First-principles data

r2SCAN+rVV10 predicts that orthorhombic ZnPd3BaSi4 [Cmcm] has an average volume per atom of 17.8 Å^3/atom. DFT-PBE predicts that orthorhombic AlScLa2S6 [Pmc2_1] (NM calculation) has an average volume per atom of 20.9 Å^3/atom. DFT-r2SCAN gives Mn3FeS4 [I-42m] an average volume per atom of 20.7 Å^3/atom. DFT-PBE predicts that Li2YAl [Cmcm] has an average volume per atom of 20.6 Å^3/atom. r2SCAN+U predicts that monoclinic Mn4ZnO8 [Cm] has an average volume per atom of 10.4 Å^3/atom. r2SCAN+U predicts that orthorhombic MnB2O4 [C222_1] has an average volume per atom of 8.5 Å^3/atom. DFT-PBE predicts that Y4Co5 [C2/m] has an average volume per atom of 18.9 Å^3/atom. DFT-r2SCAN predicts that hexagonal Mn3TlTe4 [P6_3/mmc] has an average volume per atom of 26.9 Å^3/atom. DFT-r2SCAN predicts that Th2Au2Sn [P4/mbm] has an average volume per atom of 25.6 Å^3/atom. r2SCAN+rVV10 gives orthorhombic CrMnTe2I [Pnma] an average volume per atom of 27.4 Å^3/atom. DFT-PBEsol predicts that monoclinic LiKSi2O5 [P2_1] has an average volume per atom of 13.4 Å^3/atom. Experimentally, it has a volume of 12.99 Å³/atom (150 K, diffraction). DFT-PBE gives monoclinic Be7Na4P6 [C2] an average volume per atom of 15.2 Å^3/atom.